AuO2F6 (P-1), at 1 GPa by HSE06+D3(BJ) → volume 13.0 Å³ per atom [observed: AuO2F6 (P-1) at ambient pressure: volume 13.27 Å³/atom (diffraction)]
Al6PAs5 (C222) by r2SCAN+D3(BJ)-ATM → volume 22.2 Å³ per atom
BaMgIn2 (Fm-3m) by SOGGA11 → volume 31.5 Å³ per atom
CoIn2 (I4/mcm) by SevenNet-0 (machine-learned potential) → volume 19.1 Å³ per atom [observed: CoIn2 (Fddd): volume 18.46 Å³/atom (diffraction)]
boron nitride (BN) (P-6m2) by LDA → volume 8.6 Å³ per atom [observed: BN (F-43m): volume 5.91 Å³/atom (diffraction)]
BaSr2Pd6Sn3 (C2/m) by r2SCAN → volume 24.7 Å³ per atom
TaNbN (P4/nmm) by PBEsol → volume 12.8 Å³ per atom
RhNiAg4 (Pmmm) by N12 → volume 15.4 Å³ per atom
Cs2ZrBr5I (I4mm) by r2SCAN → volume 38.7 Å³ per atom
NbMo2W (P4/mmm) by PBEsol → volume 15.9 Å³ per atom
K2Al2Po3Te (Fmm2) by LDA → volume 31.7 Å³ per atom
PbAs2O6 (P-31m) by PBEsol → volume 12.8 Å³ per atom
Al2PSb (Pmc2_1) by PET-OMAD-S (machine-learned potential) → volume 24.4 Å³ per atom
K2In2Si3GeO12 (P1) by r2SCAN → volume 12.6 Å³ per atom
La3PS2 (Immm) by SevenNet-l3i5 (machine-learned potential) → volume 26.2 Å³ per atom
Ni2AgAl3 (Cmmm) by optB86b-vdW → volume 13.3 Å³ per atom
Sc2ZnGeO6 (R3) by rigid-ion Morse (force field) → volume 10.8 Å³ per atom
Ga4PAsSb2 (Pmm2), uniaxial strain ε = -0.75% along [010] by r2SCAN → volume 24.9 Å³ per atom
indium mononitride (InN) (P-6m2) by PBEsol → volume 13.0 Å³ per atom [observed: InN (P63mc): volume 15.39 Å³/atom (diffraction)]
CsZnP (P63/mmc) by MACE-MPA-0 (machine-learned potential) → volume 29.8 Å³ per atom
W2STe3 (P-3m1) by optPBE-vdW → volume 24.8 Å³ per atom
AgCu4Sn (F-43m) by PET-MAD-S 1.6 (machine-learned potential) → volume 14.2 Å³ per atom
V2MoO8 (Cmm2), uniaxial strain ε = -1% along [001] by PBEsol → volume 12.8 Å³ per atom [observed: unstrained V2MoO8 (Cmm2): volume 13.18 Å³/atom (diffraction)]
LaCoZn (P-6m2) by PET-OMat-S (machine-learned potential) → volume 20.9 Å³ per atom
BeZn3O4 (I-42m) by LDA → volume 9.9 Å³ per atom
AuPbAs (P3m1) by LDA → volume 23.0 Å³ per atom
B5N2P2As (I-4m2), uniaxial strain ε = -2% along [001] by GFN1-xTB (tight binding) → volume 9.7 Å³ per atom
Nb2W3C2N3 (P-6m2) by r2SCAN → volume 10.6 Å³ per atom
HfZr2TiN4 (P-6m2) by vdW-DF3-opt2 → volume 11.2 Å³ per atom
ZnTiN2 (I-42d) by PBEsol → volume 11.8 Å³ per atom
Cd2STe (I4_1/amd) by HSE06 → volume 24.2 Å³ per atom
yttrium hypocarbide electride (R-3m) by BEEF-vdW → volume 22.9 Å³ per atom [observed: volume 22.71 Å³/atom (diffraction)]